DFT results

compound  space group  method  remark  net moment [μB per atom]  measured
Co₂Ni₄B  P2₁/c  DFT (r2SCAN)  the magnetic order is undecided  0.66  -
FeNi₂  Immm  DFT (r2SCAN)  -  1.40  FeNi2 (alloy, Fm-3m): saturation moment per atom = 1.444 μB (2 K, SQUID)
CuNbCO5  Pbca  r2SCAN+rVV10  -  0.00  -
YMo₁₆O₄₄  P1  r2SCAN+U  -  0.02  -
AcFeNiGe₂  I4̄m2  DFT (r2SCAN)  -  0.00  -
WMo₂N₆  P6₃/mmc  DFT (r2SCAN)  -  0.00  -
AuGaSe₂  C2  DFT (r2SCAN)  -  0.00  -
NiPd₁₃Cu₁₈  Fm3̄m  DFT (r2SCAN)  the magnetic order is undecided  0.01  -
Sr₅O₃  Pmmn  DFT (r2SCAN)  the magnetic order is undecided  0.01  -
YMoSe3  C2/m  DFT (r2SCAN)  -  0.00  -
CuSnP  P63mc  r2SCAN+rVV10  -  0.00  -
Cs9(CN)2Cl7  Cm  DFT (r2SCAN)  -  0.00  -
Cu₂Hg₂SnO₅  P1̄  r2SCAN+rVV10  -  0.00  -
corundum-type In₂O₃  -  DFT (r2SCAN)  -  0.00  -
VMoS4F  P1  r2SCAN+rVV10  the magnetic order is undecided  0.17  -
HfZrSnO5  Pnma  r2SCAN+rVV10  -  0.00  -
PbCl2  Fm-3m  DFT (r2SCAN)  -  0.00  -
LiZr₂S₃  P6₃/mmc  DFT (r2SCAN)  the magnetic order is undecided  0.09  -
beta-AgIO₃  -  r2SCAN+rVV10  -  0.00  -
YCu₃O₆  P3̄m1  DFT (r2SCAN)  -  0.00  -
CaZn2O3  R3m  DFT (r2SCAN)  -  0.00  -
Tl₄In₂Se₅  P31m  HSE06+D3  -  0.00  -
OsNbO₄  P2₁/c  DFT (r2SCAN)  -  0.00  -
Ti₄VGa  P2₁/m  DFT (r2SCAN)  -  0.00  -